DFT results

[GGA-PBEsol] ordered SnS1.5Se0.5 (Imm2, no. 44): formation energy = -0.4 eV per atom
[GGA-PBEsol] Co3NiSi4 (R3, no. 146): density = 6.771 g/cm³, mean distance to the nearest neighbour = 2.306 Å, lattice constant a = 6.215 Å, lattice constant c = 7.649 Å, mean distance from the Ni site to its 13 nearest neighbours = 2.520 Å
[LDA] β-quartz germanium dioxide, 9 GPa: volume = 15 Å³ per atom; vs measured: GeO2 (P42/mnm) at ambient pressure: volume = 9.20 Å³/atom (diffraction)
[GGA-PBEsol] VNbO4 (P21), +2% uniaxial strain along [100]: lattice constant a = 5.638 Å, lattice constant b = 4.638 Å, lattice constant c = 5.576 Å, density = 5.300 g/cm³, mean distance to the nearest neighbour = 1.981 Å, shortest distance from Nb to its first shell of neighbours = 1.982 Å